Calculated properties

AlScO3 (#155), ordered R32 structure with 88% unlike-atom pairs by PBEsol => V/N 10.0 A^3/atom [experiment: AlScO3 (Pnma): volume 9.30 Å³/atom (293 K, diffraction)]